Calculated properties

Crystal; Symmetry; Functional; Remark; Highest-frequency Γ mode without LO–TO splitting [cm^-1]; measured
CsCl-type CsF; Pm-3m, No. 221; PBEsol; without LO-TO splitting; 83; CsF (Fm-3m): highest zone-centre phonon 127 cm⁻¹ (film, far-infrared transmission)